When ZrBi (space group #194) is calculated with r²SCAN (remark: without LO-TO splitting), the highest zone-center phonon is 181 cm-1.
We ran PET-OMat-S (machine-learned potential) on Li3CoF6 (space group R-3) (remark: without LO-TO splitting) and found that its highest zone-center phonon is 548 cm-1.
When SiGe5 (space group #119) (at 1.5 GPa) is calculated with Tersoff (force field) (remark: without LO-TO splitting), the highest zone-center phonon is 443 cm-1.
When L10 NiFe (+0.8% uniaxial strain along [001]) is calculated with SevenNet-0 (machine-learned potential) (remark: without LO-TO splitting), the highest zone-center phonon is 282 cm-1.
We ran PET-OMat-S (machine-learned potential) on ordered Sn0.25Si0.75 (space group #115) (on the lattice of GeSi3) (remark: without LO-TO splitting) and found that its highest zone-center phonon is 523 cm-1.
We ran PET-OMat-S (machine-learned potential) on Sr2MnPtO6 (space group #123) (remark: without LO-TO splitting) and found that its highest zone-center phonon is 637 cm-1.
We ran MACE-MPA-0 (machine-learned potential) on PbHgTe2 (space group #123) (remark: without LO-TO splitting) and found that its highest zone-center phonon is 77 cm-1.
When rock-salt LiBr (space group Fm-3m) is calculated with GGA-PBEsol (remark: without LO-TO splitting), the highest zone-center phonon is 181 cm-1. In the lab, LiBr (Fm-3m) shows a highest zone-centre phonon of 170 cm⁻¹ (film, far-infrared transmission).
When SnSeTe (space group R3m) (on the lattice of MoSeTe) is calculated with rev-vdW-DF2 (remark: without LO-TO splitting), the highest zone-center phonon is 163 cm-1.
When CrTiTaN3 (space group P3m1) is calculated with PET-OMat-S (machine-learned potential) (remark: without LO-TO splitting), the highest zone-center phonon is 547 cm-1.
When ordered Ga0.5Al0.5P (space group #156) (at 1.5 GPa) is calculated with PBE+D3(BJ) (remark: without LO-TO splitting), the highest zone-center phonon is 455 cm-1.
When Sr2ZrSnO6 (space group #83) is calculated with MACE-MPA-0 (machine-learned potential) (remark: without LO-TO splitting), the highest zone-center phonon is 702 cm-1.
When BaSb2O6 (space group #162) is calculated with GGA-PBEsol (remark: without LO-TO splitting), the highest zone-center phonon is 643 cm-1.
When rock-salt HfC (-2% uniaxial strain along [001]) is calculated with GGA-PBEsol (remark: without LO-TO splitting), the highest zone-center phonon is 526 cm-1.
We ran Stillinger-Weber (force field) on ordered ZnSe0.5Te0.5 (space group #156) (+1.5% biaxial strain in the (11-20) plane, other dimensions held) (remark: without LO-TO splitting) and found that its highest zone-center phonon is 306 cm-1.
When HfSiS (space group #129) (-1% biaxial strain in the (001) plane) is calculated with MACE-MPA-0 (machine-learned potential) (remark: without LO-TO splitting), the highest zone-center phonon is 311 cm-1.